Simulation summary

When a sheet of HfO2 (+1.2% biaxial strain in its plane) is calculated with DFT-PBE (remark: without LO-TO splitting), the top zone-centre optical mode is 532 cm⁻¹.
We ran PW91 on gallium arsenide (remark: without LO-TO splitting) and found that its top zone-centre optical mode is 252 cm⁻¹. Experiment gives it a highest zone-centre phonon of 269.1 cm⁻¹ (polycrystal, 295 K, micro-Raman).
We ran PET-OMat-S+D3(BJ) (machine-learned potential) on AgCu5Cl6 [P3m1] (remark: without LO-TO splitting) and found that its top zone-centre optical mode is 284 cm⁻¹.
We ran MACE-MPA-0+D3(BJ) (machine-learned potential) on tetragonal bismuth oxychloride (remark: without LO-TO splitting) and found that its top zone-centre optical mode is 474 cm⁻¹.
When 1T-SnSe2 [P-3m1] is calculated with PBE+D3(BJ) (remark: without LO-TO splitting), the top zone-centre optical mode is 241 cm⁻¹.
We ran DFT-PBEsol on RbYS2 [R-3m] (+1% biaxial strain in the (11-20) plane) (remark: without LO-TO splitting) and found that its top zone-centre optical mode is 269 cm⁻¹.
We ran DFT (LDA) on CuFeI4 [Cm, monoclinic] (remark: doubtful; without LO-TO splitting) and found that its top zone-centre optical mode is 204 cm⁻¹.
When AlB2-type ScB2 [P6/mmm] is calculated with CHGNet 0.3.0 (machine-learned potential) (remark: without LO-TO splitting), the top zone-centre optical mode is 569 cm⁻¹.